{"compound": "AuCsF₆Mn", "space_group": "Imma", "method": "PBE+U", "ΔEf [eV/atom]": -2.3}
{"compound": "A15 Mo3Pt", "space_group": "Pm-3n", "method": "PBEsol", "remark": "doubtful: it includes the strain energy of another functional's geometry", "ΔEf [eV/atom]": -0.1}
{"compound": "F₄H₄InN", "space_group": "I4/mcm", "method": "LDA", "ΔEf [eV/atom]": -1.7}
{"compound": "C₄Ge₃Si₇", "space_group": "R3m", "method": "PBE+D2", "remark": "doubtful: it includes the strain energy of another functional's geometry", "ΔEf [eV/atom]": 0.2}
{"compound": "AlAs₂Ga", "space_group": "Cm", "method": "PBEsol", "ΔEf [eV/atom]": -0.4}
{"compound": "CuPtSn₂", "space_group": "P3̄m1", "method": "r2SCAN", "remark": "doubtful: it includes the strain energy of another functional's geometry", "ΔEf [eV/atom]": -0.3}
{"compound": "kesterite-type Cu₂MgS₄Sn", "method": "PBE", "ΔEf [eV/atom]": -0.6}
{"compound": "D03 Mn₃Si", "method": "PBEsol", "remark": "doubtful", "ΔEf [eV/atom]": -0.4, "measured": "formation enthalpy = -110.5 kJ/mol (cubic, 298 K)"}
{"compound": "CsCl-type RuTi", "method": "AM05", "ΔEf [eV/atom]": -0.7, "measured": "formation enthalpy = -154 kJ/mol (by calorimetry)"}
{"compound": "In2AlGaO6", "space_group": "R3", "method": "BLYP", "remark": "doubtful: it includes the strain energy of another functional's geometry", "ΔEf [eV/atom]": -2.0}
{"compound": "Ag₅Ti₃", "space_group": "P4/mmm", "method": "PET-OMat-S (machine-learned potential)", "ΔEf [eV/atom]": 0.1}
{"compound": "Co₄HfSi₄Zr", "space_group": "C2/m", "method": "PET-OMat-S (machine-learned potential)", "ΔEf [eV/atom]": -0.8}
{"compound": "CCr₂HfN₂", "space_group": "P3m1", "method": "SevenNet-l3i5 (machine-learned potential)", "ΔEf [eV/atom]": -0.6}
{"compound": "HfTi4CN4", "space_group": "Imm2", "method": "PET-MAD-S 1.6 (machine-learned potential)", "ΔEf [eV/atom]": -1.8}
{"compound": "NiAs-type TeTi", "method": "rVV10", "remark": "doubtful: it includes the strain energy of another functional's geometry", "ΔEf [eV/atom]": -0.4}
{"compound": "Ag₂BeC₂Si", "space_group": "P6̄m2", "method": "LDA", "remark": "doubtful: it includes the strain energy of another functional's geometry", "ΔEf [eV/atom]": 0.7}
{"compound": "CoPtNi2", "space_group": "P4mm", "method": "rSCAN", "remark": "doubtful: it includes the strain energy of another functional's geometry", "ΔEf [eV/atom]": 0.0}
{"compound": "Co₂Fe₃Ni", "space_group": "P3̄m1", "method": "optB86b-vdW", "remark": "doubtful: it includes the strain energy of another functional's geometry", "ΔEf [eV/atom]": 0.0}
{"compound": "Mn3AlC", "space_group": "Pm-3m", "system": "spins ferromagnetic", "method": "WC", "ΔEf [eV/atom]": -0.2}
{"compound": "AlPSb₂Te₅", "space_group": "P3̄m1", "system": "P3̄m1 ordered phase, 0% dissimilar pairs", "method": "LDA", "remark": "doubtful: it includes the strain energy of another functional's geometry", "ΔEf [eV/atom]": 0.0}
{"compound": "HfN₆Ti₂V₃", "space_group": "C2/m", "method": "PET-OMAD-S (machine-learned potential)", "ΔEf [eV/atom]": -1.5}
{"compound": "CrO₁₂OsW₂", "space_group": "Imm2", "method": "SCAN", "remark": "doubtful: it includes the strain energy of another functional's geometry", "ΔEf [eV/atom]": -1.7}
{"compound": "MnNiS2", "space_group": "Fd-3m", "method": "PBE", "remark": "doubtful: it includes the strain energy of another functional's geometry", "ΔEf [eV/atom]": -0.4}
{"compound": "PtS₂Se₂W", "space_group": "C2/m", "method": "r2SCAN+rVV10", "ΔEf [eV/atom]": -0.3}